{"formula": "PtAgCu2", "sg": "Cmmm, no. 65", "xc": "HSE06 hybrid DFT", "volume [Å³ per atom]": 14}
{"formula": "RuPtZnAl", "sg": "F-43m", "xc": "MACE-MPA-0 (machine-learned potential)", "volume [Å³ per atom]": 14}
{"formula": "Lu3ScB8", "sg": "P6/mmm, no. 191", "xc": "HSE06 hybrid DFT", "volume [Å³ per atom]": 11}
{"formula": "Ti3C", "sg": "R-3c, no. 167", "xc": "GFN1-xTB (tight binding)", "volume [Å³ per atom]": 14}
{"formula": "Ta2W2Cu", "sg": "I4/mmm, no. 139", "xc": "HISS", "volume [Å³ per atom]": 16}
{"formula": "TiPdPb", "sg": "F-43m, no. 216", "xc": "PET-OMAD-S (machine-learned potential)", "volume [Å³ per atom]": 20}
{"formula": "Pd2AuCu", "sg": "P4/mmm", "xc": "MACE-MPA-0 (machine-learned potential)", "volume [Å³ per atom]": 15}
{"formula": "ZrGa2", "sg": "P6/mmm, no. 191", "xc": "DFT-LDA", "volume [Å³ per atom]": 17, "measured": "ZrGa2 (Cmmm): volume 17.69 Å³/atom (diffraction)"}
{"formula": "CsRb2Ir3S6", "sg": "Cm", "xc": "HSE06 hybrid DFT", "volume [Å³ per atom]": 22}
{"formula": "In3GaAs2Sb2", "sg": "Pmm2, no. 25", "xc": "r2SCAN+D4", "volume [Å³ per atom]": 30}
{"formula": "B2 VRu", "case": "under uniaxial strain of +4.5% in the [111] direction", "xc": "optB88-vdW", "volume [Å³ per atom]": 14, "measured": "unstrained VRu (Pm-3m): volume 13.37 Å³/atom (diffraction)"}
{"formula": "SrAuSb", "sg": "P-6m2, no. 187", "xc": "r2SCAN meta-GGA", "volume [Å³ per atom]": 29, "measured": "SrAuSb (P63/mmc): volume 27.40 Å³/atom (diffraction)"}